DFT results

ordered Mg0.2Cd0.2Zn0.6Te (R3m, rhombohedral) | GW (G₀W₀@PBE) | computed smallest direct gap: 1.999 eV
GaP (P42/mnm, tetragonal) | GFN1-xTB (tight binding) | volume: 23.7 Å3/atom [measured: GaP (F-43m): volume = 20.24 Å³/atom (diffraction)]
Be2PdO4 (Cmmm, orthorhombic) | SCAN+rVV10 | volume: 8.4 Å3/atom
Hf2Zr2P (P-3m1) | HSEsol | wavenumber of the lowest-lying optical phonon at the Brillouin zone centre (negative if imaginary): 76.41 cm⁻¹
scheelite-type LuVO4, +2.4% biaxial strain in the (110) plane, other dimensions held | PBEsol | low-frequency dielectric constant: 19.2
ZrCoNiSi2 (I-4m2, tetragonal), -1% uniaxial strain along [001] | PBEsol | wavenumber of the lowest-lying optical phonon at the Brillouin zone centre (negative if imaginary): 172.6 cm⁻¹
SrCaAl2Si2O8F2 (C2), -0.75% biaxial strain in the (010) plane | PBEsol+D3(BJ) | computed smallest direct gap: 5.303 eV
ZnRhF6 (R-3), +0.8% biaxial strain in the (0001) plane | HISS | highest spin magnetic moment among all atomic sites: 0.719 μ_B | energy relative to the unstrained structure: 0.178 meV per atom | average in-plane stress (tensile positive): 0.280 GPa